Simulation summary

1. monoclinic Cd3Sn2Se2Te3 in #12, -1.5% biaxial strain in the (001) plane: r2SCAN+SOC calculated band gap 0.00 eV
2. monoclinic SrCaSb4O8 in #8: mBJ calculated band gap 3.51 eV
3. InAl4P4Sb in R3m: M06-HF calculated band gap 4.88 eV
4. monoclinic SnPt3S3Se5 in #6: DFT (LDA) calculated band gap 0.24 eV
5. orthorhombic C18Br6 in #43, at 1.5 GPa: evGW@r2SCAN calculated band gap 2.77 eV
6. monoclinic C22H14N2 in #14, at 3 GPa: DD-RSH-CAM calculated band gap 3.30 eV
7. monoclinic SnPt3S8 in #12, +2.4% biaxial strain in the (100) plane, other dimensions held: hybrid DFT (HSE06) calculated band gap 1.43 eV
8. CsCl-type SrTe, at 1 GPa: DFT-PBEsol calculated band gap 0.26 eV; vs expt.: SrTe (Fm-3m) at ambient pressure: smallest direct gap 3.6 eV (optical spectroscopy)
9. C2N4O4Te3 in C2/c, +1% uniaxial strain along [100]: HSEsol calculated band gap 1.27 eV
10. orthorhombic BaPbAsCl in #25, on the lattice of BaPbPCl: BEEF-vdW calculated band gap 0.00 eV
11. orthorhombic MoRu3 in #25: hybrid DFT (HSE06) calculated band gap 0.00 eV
12. trigonal Cd3ZnS3Te in #156, +2% uniaxial strain along [11-20], other dimensions held: DFT (r2SCAN) (remark: doubtful: the gap is so narrow that the bands may be crossed or inverted) calculated band gap 0.14 eV